Computed values

γ-TaNO, +1.6% axial strain in the [100] direction; PBEsol; atomic volume: 14 Å3/atom; vs measured: unstrained TaNO (C2/m): volume = 13.51 Å³/atom (diffraction)
Cs2NaNiF6 (Fm-3m, No. 225); PBEsol; density ρ: 4.825 g/cm^3; ⟨d_NN⟩: 2.179 Å; lattice constant a: 8.596 Å; mean distance d_avg of the 6 nearest atoms from the Ni site: 1.898 Å
ordered ZrS1.5Se0.5 (P3m1, No. 156); rev-vdW-DF2; atomic volume: 23 Å3/atom
Sr2NbTiO6 (I4/m, No. 87); PBE; atomic volume: 13 Å3/atom
auricupride (AuCu3); PBE; lowest zone-center optical phonon frequency (negative if imaginary): 113.5 cm⁻¹
GeSi5C6 (P3m1), -3% uniaxial strain along [11-20]; PBEsol; lattice constant a: 3.095 Å; unit-cell parameter c: 15.28 Å; density ρ: 3.809 g/cm^3; ⟨d_NN⟩: 1.876 Å; shortest C–X distance (X in the first shell): 1.870 Å; distance from carbon to the furthest atom in its first coordination sphere: 1.979 Å
monoclinic indium digermanate, -2.4% axial strain in the [001] direction; PBEsol; average electron effective mass: 0.24 m0
L12 LaPb3 (Pm-3m, No. 221), +2% biaxial strain in (001), no Poisson relaxation; PBEsol; near-Fermi-level density of states (DOS, window half-width ≈ 0.2 eV): 0.677 states/eV per atom; strain energy E_s: 7.934 meV per atom; mean biaxial stress (tension positive): 2.161 GPa